According to DFT (PBEsol), rhombohedral BiFeO$_3$ (+2.4% biaxial strain in the (0001) plane) has a lattice constant a of 5.678 Å, a lattice constant c of 13.38 Å, a density of 8.346 g/cm³, a mean distance to the nearest neighbour of 2.023 Å, a shortest distance from Fe to its first shell of neighbours of 1.955 Å and a longest distance from Fe to its first shell of neighbours of 2.141 Å. Experimentally, unstrained BiFeO3 (R3c) has a density of 8.31 g/cm³ (polycrystal, pycnometer). Experimentally, unstrained BiFeO3 (rhombohedral perovskite, R3c) has a = 5.56, c = 13.75 Å (298 K, X-ray diffraction). At the DFT (PBE) level, ordered Cd$_{0.5}$Zn$_{0.5}$Te (P$\bar{4}$m2) (+2.4% biaxial strain in the (110) plane, other dimensions held) shows a computed band gap of 0.70 eV. At the PET-OMat-S+D3(BJ) (machine-learned potential) level, Sr$_3$NCl$_3$ (Pm$\bar{3}$m) shows an energy of formation of -2.00 eV/atom. According to DFT (LDA), cubic ZrC has a volume of 12.5 Å³/atom. When it is measured, the volume is 12.98 Å³/atom (298 K, diffraction). At the EAM (force field) level, antifluorite Mg$_2$Pb (-1.5% biaxial strain in the (001) plane) shows a volume of 30.7 Å³/atom. As measured, unstrained Mg2Pb (Fm-3m) has a volume of 26.38 Å³/atom (293 K, diffraction). According to DFT (PBEsol), GeSi$_2$O$_6$ (C2) (-2.4% biaxial strain in the (001) plane) has a lattice constant a of 8.458 Å, a lattice constant b of 4.813 Å, a lattice constant c of 5.559 Å, a density of 3.300 g/cm³, a mean distance to the nearest neighbour of 1.638 Å and a shortest distance from Ge to its first shell of neighbours of 1.738 Å. According to DFT (PBEsol), HfZrN2 (P-6m2) (-1.6% uniaxial strain along [1-100]) (remark: doubtful) has a mean Fermi velocity of 4.815 10⁵ m/s. According to SevenNet-0 (machine-learned potential), CoHf2 (Fm-3m) has an energy of formation of -0.12 eV/atom. At the r²SCAN+rVV10 level, a freestanding sheet of ordered TiSTe$_{0.75}$Se$_{0.25}$ (remark: doubtful) shows a work function of 4.79 eV. At the DFT (PBE) level, nitratine (NaNO3) (R-3c) shows a lattice constant a of 5.163 Å, a lattice constant c of 17.04 Å, a density of 2.153 g/cm³, a mean distance to the nearest neighbour of 1.503 Å, a shortest distance from N to its first shell of neighbours of 1.268 Å and a longest distance from N to its first shell of neighbours of 1.268 Å. Experimentally, it has a = 5.07, c = 16.829 Å (soda niter (calcite type), 298 K, X-ray diffraction) and a density of 2.261 g/cm³ (soda niter, from X-ray cell). At the DFT (PBEsol) level, In$_2$Ga$_3$AlP$_6$ (P3m1) (remark: doubtful) shows a static permittivity of 13.0. According to DFT (PBEsol), Ba$_3$Ga$_3$Si$_2$VO$_{14}$ (P321) (remark: doubtful) has a mean electron mass of 1.63 m_e. At the AM05 level, Mn$_5$Co$_3$N$_2$ (Pmm2) (+3.6% shear strain between [010] and [100]) (remark: doubtful) shows a density of states within about 0.2 eV of the Fermi level of 0.769 states/eV per atom, a spin polarisation near the Fermi level of 28.87 % and a largest spin moment on one atom of 3.256 μB. According to DFT (PBEsol), Mo$_2$Si$_5$C$_7$ (R3m) (+3% biaxial strain in the (0001) plane) has a density of states within about 0.4 eV of the Fermi level of 0.258 states/eV per atom, an energy relative to the unstrained cell of 26.15 meV/atom and a mean in-plane stress, positive in tension of 12.38 GPa. According to DFT (PBE), NaVS$_2$ (C2/m) (+4.5% biaxial strain in the (001) plane, other dimensions held) has a largest spin moment on one atom of 1.860 μB. At the DFT (r2SCAN) level, rhombohedral NdC3O6H3 (R3m, #160) shows a net moment of 0.23 μB/atom.